[r2SCAN meta-GGA] cobalt triantimonide skutterudite: longitudinal acoustic velocity (vL) = 4.87 km s⁻¹, speed of sound (shear) = 2.95 km s⁻¹, T_Debye = 339 K; vs lab value: longitudinal speed of sound 4623 m/s, transverse speed of sound 2.83 km/s (skutterudite, 298 K, 99% dense), Debye temperature 307 K (skutterudite)
[DFT (PBEsol)] Ba1 Cu1 O5 Tm2 (space group Pnma, #62) (remark: 4f moments left out): spin moment per Cu atom = 0.53 Bohr magnetons
[r2SCAN meta-GGA] Gd1 Pt1 (space group Pnma, #62): cohesive energy E_coh = 6.13 eV per atom
[r2SCAN meta-GGA] zinc-blende AlAs (space group F-43m), on the r2SCAN+rVV10 structure: ε_inf = 8.18; vs lab value: electronic permittivity 8.16 (sphalerite, extrapolated to high frequency)
[HSE06+D3] NaCl-type dysprosium arsenide: V/N = 23 Å3/atom; vs lab value: volume 24.14 Å³/atom (diffraction)
[r2SCANh] CsBi3Se5 (space group Pnma): calculated Eg (direct) = 1.79 eV
[r2SCAN+rVV10] hexagonal Laves phase YOs₂: V/N = 18 Å3/atom
[RPBE] potassium tetraborate (space group P1̄, #2): heat of formation = -2.3 eV per atom; vs lab value: K2B4O7 (phase not stated): formation enthalpy -796.9 kcal/mol (polycrystal, 298 K, solution calorimetry)